Simulation summary

With r²SCAN+D3(BJ), we obtain for a neutral Nb vacancy defect in Nb$_6$MoSn (space group Pm$\bar{3}$, cubic) (32-atom cell) a density of states within about 0.4 eV of the Fermi level of 0.794 states/eV per atom.
With r2SCAN, we obtain for a N-on-O substitution (site 4 of 6) in Ca2LaRuO6 (space group Pc) (1 of 24 replaced) (remark: not the ground state) a lattice constant a of 5.614 Å, a lattice constant b of 5.853 Å, a lattice constant c of 9.844 Å, a mean distance from the doped site to its nearest neighbour of 1.671 Å and a change in volume per atom of 0.252 %.
With r2SCAN, we obtain for the (001) facet of rutile vanadium(IV) oxide (space group P4$_2$/mnm, tetragonal) (7.0 Å film) (remark: doubtful) a surface energy of 1.6 J/m².
Calculations on Pt$_5$Cu$_7$ (space group P3m1, trigonal) with HSE06 yield a density of states within about 0.4 eV of the Fermi level of 0.345 states/eV per atom.
With PET-OMAD-S (machine-learned potential), we obtain for a neutral Cu vacancy defect (site 3 of 3) in Rh$_3$Cu$_5$ (space group R$\bar{3}$m, rhombohedral) (32-atom cell, Rh-rich) a formation energy of 1.5 eV.
Calculations on Ba substituting for Sr in SrCa$_2$ZnN (space group Pmmm, orthorhombic) (1 in 6) with r2SCAN yield a lattice constant a of 4.855 Å, a lattice constant b of 4.865 Å, a lattice constant c of 5.342 Å, a mean distance from the doped site to its 2 nearest neighbours of 2.780 Å and a change in volume per atom of 1.225 %.
Calculations on PtNi$_4$Cu$_4$ (space group I4/mmm, tetragonal) with r²SCAN-L yield a density of states within about 0.2 eV of the Fermi level of 0.988 states/eV per atom.
Calculations on Rb$_2$Cd$_2$OSe$_2$ (space group C2/m, monoclinic) with r2SCAN yield a volume of 27 Å³ per atom.
Calculations on a neutral Ga vacancy (site 1 of 4) in In4Ga4SSe7 (space group P1) (32-atom cell, from the pure elements) with LDA (remark: doubtful: it includes the strain energy of another functional's geometry) yield a formation energy of 2.4 eV.
With HSE06, we obtain for Ta6VFe (space group I4/mmm) (remark: doubtful: it includes the strain energy of another functional's geometry) a formation energy of 0.1 eV per atom.
With r2SCAN, we obtain for K$_2$SrCd$_2$O$_4$ (space group C2/m, monoclinic) a formation energy of -1.7 eV per atom.
Calculations on KInTe$_2$ (space group I4/mcm, tetragonal) with PET-OMAD-S (machine-learned potential) yield a volume of 33 Å³ per atom. Experimentally, KInTe2 (I4/mcm) has a volume of 33.78 Å³/atom (296 K, diffraction).